Calculated properties

1. tetragonal Na4Li2MnCl8 (I4/mmm): MACE-MPA-0 (machine-learned potential) formation energy -1.8 eV/atom
2. monoclinic Sb4S3Se3 (P21/m): PET-MAD-S 1.6+D3(BJ) (machine-learned potential) formation energy -0.3 eV/atom
3. delta-hafnium(III) nitride: DFT (PBEsol) (remark: doubtful: it includes the strain energy of another functional's geometry) formation energy -2.1 eV/atom [experiment: formation enthalpy = -373.6 kJ/mol, or -1.936 eV/atom (298.15 K)]
4. cubic Rb4Cl3F (Pm-3m): DFT (PBEsol) formation energy -2.1 eV/atom
5. cubic lanthanum oxide fluoride (F-43m): DFT (PBE) formation energy -3.8 eV/atom [experiment: LaOF (R-3m): formation enthalpy = -1211 kJ/mol (powder, 298 K, oxide melt drop solution calorimetry)]
6. monoclinic Ni2GeSi (P21): DFT (LDA) (remark: doubtful: it includes the strain energy of another functional's geometry) formation energy -0.3 eV/atom
7. trigonal Ta3NbS8 (P-3m1): DFT (r2SCAN) (remark: doubtful: it includes the strain energy of another functional's geometry) formation energy -1.2 eV/atom
8. monoclinic Zn8S6SeTe (Cm): DFT (PBEsol) formation energy -0.7 eV/atom
9. tetragonal CrMo5Si2 (P-4m2): DFT (PBE) formation energy -0.3 eV/atom
10. monoclinic NbWMoS6 (Cm): vdW-DF-C09 (remark: doubtful: it includes the strain energy of another functional's geometry) formation energy -1.2 eV/atom
11. rhombohedral BiSbTe3 (R3m): PBE+D3 formation energy -0.2 eV/atom
12. CdZnTe2 (Pmn21): DFT (PBE) formation energy -0.4 eV/atom
13. tetragonal Ta2NbC3 (I4/mmm): DFT (PBEsol) formation energy -0.7 eV/atom
14. trigonal Ga2Al4AsPSb4 (P3m1): DFT (PBE) formation energy -0.2 eV/atom
15. hexagonal Zr6CoInSb (P-62m): DFT (PBEsol) formation energy -0.5 eV/atom
16. GaN (gallium mononitride): MACE-MPA-0+D3(BJ) (machine-learned potential) formation energy -0.6 eV/atom [experiment: formation enthalpy = -130 kJ/mol (a quantity whose measured values have been debated)]
17. tetragonal ScIn3Te4 (I-42m): DFT (PBEsol) (remark: doubtful: it includes the strain energy of another functional's geometry) formation energy -0.5 eV/atom
18. orthorhombic CoNiB (Fmmm): MACE-MPA-0 (machine-learned potential) formation energy -0.3 eV/atom
19. Föppl-structure dilithium peroxide: PW91 (remark: doubtful: it includes the strain energy of another functional's geometry) formation energy -1.5 eV/atom [experiment: formation enthalpy = -634.3 kJ/mol for Li2O2, or -1.644 eV/atom (298.15 K)]
20. tetragonal Mn2NiZn (P4/mmm): DFT (PBEsol) formation energy 0.1 eV/atom
21. monoclinic PbCd5SeS4Te (Cm): DFT (PBE) formation energy -0.6 eV/atom
22. orthorhombic SnPb2SiCGe3 (Amm2): DFT (PBEsol) formation energy 0.5 eV/atom
23. bixbyite indium sesquioxide: DFT (PBEsol) formation energy -1.7 eV/atom [experiment: formation enthalpy = -930.9 kJ/mol (298 K)]
24. rhombohedral TaS2 (tantalum disulphide) (R-3m): PET-OMat-S (machine-learned potential) (remark: doubtful: it includes the strain energy of another functional's geometry) formation energy -1.0 eV/atom [experiment: TaS2 (phase not stated): formation enthalpy = -354 kJ/mol, or -1.223 eV/atom (298.15 K)]